Calculated properties

At the PBE+D3(BJ) level, monoclinic ordered GeAs0.5P0.5 (No. 8) shows a ΔHf of -0.02 eV per atom.
At the LAK level, Sn2Ge3Si7 (P3m1) (remark: doubtful: it includes the strain energy of another functional's geometry) shows a ΔHf of 0.14 eV per atom.
At the PET-MAD-S 1.6 (machine-learned potential) level, orthorhombic VTa2C3 (No. 71) shows a ΔHf of -0.68 eV per atom.
At the PET-MAD-S 1.6+D3(BJ) (machine-learned potential) level, rhombohedral NaYF4 (sodium yttrium fluoride) (No. 166) shows a ΔHf of -4.00 eV per atom. In the lab, NaYF4 (alloy, P-6) shows a formation enthalpy of -2311 kJ/mol (298 K, oxide melt solution calorimetry).
According to PBE+D3(BJ), a two-dimensional structure of orthorhombic ordered SnS1.5Se0.5 (No. 26) (1L) has a ΔHf of -0.40 eV per atom.
At the GGA-PBE level, In4Sb2AsP (P-42m) shows a ΔHf of -0.16 eV per atom.
At the SevenNet-0 (machine-learned potential) level, tetragonal CdCo2Si (No. 123) shows a ΔHf of -0.23 eV per atom.
At the GGA-PBEsol level, monoclinic CoZnCa2Si4O12 (No. 5) shows a ΔHf of -2.61 eV per atom.
According to PBE+D3(BJ), SnO2 (P-3m1) has a ΔHf of -1.49 eV per atom. Experiment gives SnO2 (tetragonal, P42/mnm) a formation enthalpy of -580.7 kJ/mol (298 K).
At the rev-vdW-DF2 level, monoclinic ordered Cd0.5Zn0.5AsS3 (No. 5) (remark: doubtful: it includes the strain energy of another functional's geometry) shows a ΔHf of -0.30 eV per atom.
According to MACE-MPA-0 (machine-learned potential), Hg3Zn2CdS3Se3 (P31m) has a ΔHf of -0.43 eV per atom.
At the GGA-PBE level, orthorhombic PtPdGeSi (No. 31) (remark: doubtful: it includes the strain energy of another functional's geometry) shows a ΔHf of -0.53 eV per atom.
At the WC level, trigonal Ga6P3As2Sb (No. 156) (remark: doubtful: it includes the strain energy of another functional's geometry) shows a ΔHf of -0.28 eV per atom.
According to GGA-PBEsol, AuCuSn2 (Imm2) has a ΔHf of -0.15 eV per atom.
At the r2SCAN meta-GGA level, monoclinic ZnCdMg2S3O (No. 6) (remark: doubtful: it includes the strain energy of another functional's geometry) shows a ΔHf of -1.46 eV per atom.
According to DFT-LDA, tetragonal ordered Hg0.5Cd0.5Te (No. 122) has a ΔHf of -0.20 eV per atom.